DFT results

Mg₂Cs₃F₇ (I4/mmm) by a hybrid's calculation of manganese's light (HSE06 ΔSCF on r2SCAN+U's structure, scaled to measurement) → E_em(Mn²⁺) 2.23 eV
ZnNaAsO₄ (P6₃) by a hybrid's calculation of manganese's light (HSE06 ΔSCF on r2SCAN+U's structure, scaled to measurement) → E_em(Mn²⁺) 2.17 eV
CdCl₂ (R-3m) by a hybrid's calculation of manganese's light (HSE06 ΔSCF on r2SCAN+U's structure, scaled to measurement) → E_em(Mn²⁺) 1.89 eV
CdBaGeS₄ (Ama2), ion: Mn2+ by a hybrid's calculation of manganese's light (HSE06 ΔSCF on r2SCAN+U's structure, scaled to measurement) → E_em(Mn²⁺) 1.83 eV
rorisite (CaClF) (P4/nmm) by a hybrid's calculation of manganese's light (HSE06 ΔSCF on r2SCAN+U's structure, scaled to measurement) → E_em(Mn²⁺) 2.07 eV
Mg₃BO₃F₃ (P6₃/m) by a hybrid's calculation of manganese's light (HSE06 ΔSCF on r2SCAN+U's structure, scaled to measurement) → E_em(Mn²⁺) 1.90 eV
Ti₂ZnCs₂O₆ (C222₁) by a hybrid's calculation of manganese's light (HSE06 ΔSCF on r2SCAN+U's structure, scaled to measurement) → E_em(Mn²⁺) 2.20 eV
Mg₂CaF₆ (Pnma), ion: Mn2+ by a hybrid's calculation of manganese's light (HSE06 ΔSCF on r2SCAN+U's structure, scaled to measurement) → E_em(Mn²⁺) 2.53 eV
ZnTlF₃ (Pm-3m) by a hybrid's calculation of manganese's light (HSE06 ΔSCF on r2SCAN+U's structure, scaled to measurement) → E_em(Mn²⁺) 2.25 eV